First-principles data

GW (G0W0 from PBE) run on orthorhombic ordered Sc0.75Ga0.25N (Pmmm) finished: calculated smallest direct gap = 1.235 eV
HSE03 run on trigonal Mg2SrSb2 (P-3m1) finished: calculated smallest direct gap = 2.002 eV
HSE06+D3(BJ) run on tetragonal HfGeO4 (P-421m) finished: calculated smallest direct gap = 4.390 eV
B3LYP run on trigonal AlScCu2O4 (P-3m1) finished: calculated smallest direct gap = 4.127 eV
HSE06 hybrid DFT run on trigonal ordered AlSe0.75S0.25 (P3m1) finished: calculated smallest direct gap = 3.018 eV
DFT (PBEsol) run on LiNbO3-type MgSiO3 finished: calculated smallest direct gap = 5.097 eV [experimental value: MgSiO3 (enstatite, Pbca): band gap 8.8 eV (300 K, normal-incidence specular reflectance)]
HSE06@PBE run on Ba2SI2 (Ibam), -3% uniaxial strain along [010] finished: calculated smallest direct gap = 3.841 eV
DFT (PBEsol) run on beta-Si3N4 (P63/m), at 4 GPa, started as P63/m finished: calculated smallest direct gap = 4.433 eV [experimental value: Si3N4 (cubic spinel, Fd-3m) at ambient pressure: band gap 4.8 eV (powder, soft X-ray absorption and emission spectroscopy)]
HSE06@PBE run on SnSiO4 (Cc) finished: calculated smallest direct gap = 4.617 eV
WC run on Al2MgSe4, two-dimensional (2D) nanosheet finished: calculated smallest direct gap = 1.270 eV
PBE+D3(BJ) run on trigonal ZrSSe (P3m1) finished: calculated smallest direct gap = 1.208 eV
HSEsol run on cubic ordered BaZr0.5Hf0.5O3 (Fm-3m) finished: calculated smallest direct gap = 4.866 eV
PBE0@PBE run on h-WO3 (P6/mmm) finished: calculated smallest direct gap = 3.594 eV [experimental value: WO3 (P21/c): smallest direct gap 3.5 eV (direct optical gap, photoelectrochemical)]
HSE06@PBE run on orthorhombic Hf3GeO8 (Cmmm), at 3 GPa finished: calculated smallest direct gap = 2.918 eV
DFT (PBE) run on pyrochlore Cd2Sb2O7, -3% biaxial strain in the (001) plane, other dimensions held finished: calculated smallest direct gap = 0.877 eV
HSE06@PBE run on In2AlAs3 (Pm) finished: calculated smallest direct gap = 0.975 eV
HSEsol run on tetragonal Ga3PAs2 (I-4m2) finished: calculated smallest direct gap = 1.377 eV
PBEsol0 run on trigonal ordered WS1.5Se0.5 (P3m1), at 4.5 GPa finished: calculated smallest direct gap = 2.682 eV
DFT (PBE) run on HfTi3O8 (Pmmm) finished: calculated smallest direct gap = 1.895 eV
GW (G0W0 from PBE) run on cubic AlSb (F-43m), -0.8% biaxial strain in the (001) plane finished: calculated smallest direct gap = 2.397 eV [experimental value: AlSb (F-43m): smallest direct gap 2.22 eV (single crystal, 300 K, p-type, electroreflectance)]
HSE06 hybrid DFT run on monoclinic Al3Sc2B3N8 (Pm), at 2 GPa finished: calculated smallest direct gap = 3.541 eV
PBE+D4 run on Au4N3F3 (C2) (remark: doubtful: the gap is so narrow that the bands may be crossed or inverted) finished: calculated smallest direct gap = 0.247 eV
SCAN run on RbLuAsI (R3m), at 2 GPa finished: calculated smallest direct gap = 2.360 eV
HSE06@PBE run on trigonal LiSbTe2 (P-3m1), -2% uniaxial strain along [0001] finished: calculated smallest direct gap = 0.997 eV